First-principles data

At the DFT-PBE level, a (110)-cut slab of ordered Mg0.5Zn0.5O (thickness ≈ 8 Å, indexed as {100} in the underlying cubic cell, Fe substituted for the outermost Zn) shows a magnetic moment of 0.5 μB per atom.
According to DFT-PBE, a (100)-oriented surface of Co2ZrSi2 (cobalt zirconium silicide) (I4/mmm) (5.6 Å thin film) (remark: doubtful: it includes the strain energy of another functional's geometry) has a specific surface energy of 2.6 J m-2.
At the DFT-r2SCAN level, CaF2 (calcium fluoride) (Pmc21) shows a mean atomic volume of 14 Å3/atom. Experimentally, CaF2 (Fm-3m) has a volume of 13.58 Å³/atom (diffraction).
At the PBE+D3 level, Te_P in zinc blende AlP (F-43m) (substituted fraction x = 1/16) (remark: doubtful) shows a cell spin magnetic moment of 0.092 μ_B and a largest atomic spin magnetic moment of 0.001 μ_B.
At the DFT-PBE level, V_Ta^× in Ta2O5 (tantalum oxide) (Cmmm) (28-atom supercell) (remark: doubtful: the moment doesn't fit the electron count, so bands are partly filled on this k-mesh) shows a cell spin magnetic moment of 2.112 μ_B and a largest atomic spin magnetic moment of 0.833 μ_B.
According to PBE+D3(BJ), a neutral S vacancy (site 2 of 5) in Hf3S5Se (P3m1) (36-atom cell) (remark: doubtful: the moment doesn't fit the electron count, so bands are partly filled on this k-mesh) has a cell spin magnetic moment of 1.708 μ_B and a largest atomic spin magnetic moment of 0.237 μ_B.
At the DFT-PBE level, V_N^× (site 2 of 3) in Ga4N3P (P3m1) (supercell size: 32 atoms, reference: pure elements) shows an energy of formation of 3.0 eV.
At the r²SCAN+rVV10 level, ScTaRu2Si2 (scandium tantalum ruthenium silicide) (Pmn21) shows a DOS within ~0.4 eV of EF of 0.443 states/eV per atom.
At the DFT-PBE level, the (100) surface of GaAlP2 (Pmn21) (3.8 Å film) shows an electron affinity χ of 3.6 eV.
At the DFT-PBE level, a (100)-oriented surface of SnPb2CGe2 (I-4m2) (8.3 Å thin film) (remark: doubtful: it includes the strain energy of another functional's geometry) shows a specific surface energy of 0.5 J m-2.
According to DFT-r2SCAN, a (010)-oriented surface of intermetallic W2Mo (Cmmm) (14.3 Å thin film) (remark: doubtful: it includes the strain energy of another functional's geometry) has a specific surface energy of 4.0 J m-2.
According to DFT-PBEsol, V_K^× (next to 6 Cl) in ordered KI0.25Cl0.75 (Pm-3m) (32-atom supercell) (remark: doubtful) has a cell spin magnetic moment of 0.246 μ_B and a largest atomic spin magnetic moment of 0.022 μ_B.
At the AM05 level, anatase HfO2 (I41/amd) shows a mean atomic volume of 14 Å3/atom. As measured, HfO2 (P21/c) has a volume of 11.53 Å³/atom (diffraction).
At the DFT-PBE level, MoGeO4 (Cmmm) (remark: not the ground state) shows an E_f of -1.7 eV per atom.
According to PBE+D3(BJ), a sheet of Zn2PBr (R3m) (2 layers) (remark: doubtful) has an electron affinity χ of 4.0 eV.
According to DFT-r2SCAN, Ga_Al in InScAlN3 (indium scandium aluminum nitride) (P3m1) (substituted fraction x = 1/4) has a unit-cell edge length a of 3.142 Å, a cell parameter along the c axis of 7.654 Å, an average distance from the dopant site to its 6 nearest neighbors of 2.164 Å and a volume change per atom of 0.923 %.
At the optB88-vdW level, Al_Si (site 2 of 5) in Pt4NiSi5 (platinum nickel silicide) (P3m1) (doped with 20% aluminum) shows a DOS within ~0.4 eV of EF of 0.369 states/eV per atom.
At the PET-OMat-S (machine-learned potential) level, the (11-20) surface of Y3C2Br (P-3m1) (5.4 Å film) shows a specific surface energy of 1.4 J m-2.
According to DFT-r2SCAN, Si_Ga in CuPt-ordered In0.5Ga0.5As (R3m) (substituted fraction x = 1/7) has a unit-cell edge length a of 4.174 Å, a cell parameter along the c axis of 20.47 Å, an average distance from the dopant site to its 4 nearest neighbors of 2.440 Å and a volume change per atom of 0.503 %.
At the PET-OMat-S (machine-learned potential) level, In2GaAlSb4 (indium gallium aluminum antimonide) (Pmm2) shows a VRH shear modulus G of 21.72 GPa, a polycrystalline Young's modulus (Hill) of 55.37 GPa, an isotropic Poisson ratio (VRH) of 0.275, a Vickers hardness HV from an empirical formula of 3.280 GPa, a longitudinal acoustic velocity (polycrystalline average) of 3.708 km s⁻¹ and an isotropic aggregate VS of 2.067 km s⁻¹.
At the SevenNet-l3i5 (machine-learned potential) level, MgCdZn2O4 (magnesium cadmium zinc oxide) (Pm) shows a bulk modulus K of 116 GPa.
According to SevenNet-l3i5 (machine-learned potential), MgZn3CdO5 (magnesium zinc cadmium oxide) (Cm) has a mixing energy relative to MgZn4O5 and MgCd4O5 in the Cm structure of 8.577 meV per atom.
According to vdW-DF, a (110)-oriented surface of thortveitite-type Cd2V2O7 (5.5 Å thin film) has an ionization potential (IP) of 7.2 eV.
At the DFT-PBE level, a (110)-oriented surface of monoclinic GaAlO3 (C2/m) (11.6 Å thin film) shows a theoretical minimum direct band gap of 1.962 eV. In the lab, GaAlO3 (alloy, R-3c) shows a band gap of 6.45 eV (film, XPS energy-loss onset).
According to DFT-PBE, C substituting for As (4-fold site) in RbCd4As3 (R-3m) (16.7% C) (remark: doubtful) has a DOS within ~0.4 eV of EF of 0.212 states/eV per atom.
At the DFT (LDA) level, V_C^× (site 2 of 2) in Nb4CP3 (P3m1) (48-atom supercell) shows a DOS within ~0.4 eV of EF of 0.514 states/eV per atom.
At the DFT-HSE06 level, a 2D slab of InS (indium sulfide) (P63/mmc) (layer count 2) shows a theoretical minimum direct band gap of 2.339 eV. When bulk InS (orthorhombic, Pnnm) is measured, the smallest direct gap is 2.58 eV (single crystal, 10 K, optical absorption).
According to DFT-PBEsol, InGa5As6 (indium gallium arsenide) (P31m) has a unit-cell edge length a of 6.997 Å and a cell parameter along the c axis of 6.654 Å.
At the DFT-PBEsol level, a (110)-oriented surface of CsKMnH6 (cesium potassium manganese hydride) (F-43m) (12.0 Å thin film) shows a film thickness measured between the outermost atomic centers of 10.88 Å and a shortest interatomic distance of 1.633 Å.
At the rev-vdW-DF2 level, a sheet of BiSbSe3 (R3m) (1 layer) shows a cleavage energy Ecl of 0.4 J m-2.
At the DFT (LDA) level, a neutral Ti-on-Ba antisite in Ba2TiMoO6 (P4/mmm) (30-atom cell, from the pure elements) (remark: doubtful: it includes the strain energy of another functional's geometry) shows an energy of formation of 4.1 eV.
According to DFT-r2SCAN, Bi_Se in ZrHfS3Se (P3m1) (substituted fraction x = 1/4) (remark: doubtful: it includes the strain energy of another functional's geometry) has a substitution energy of 2.8 eV.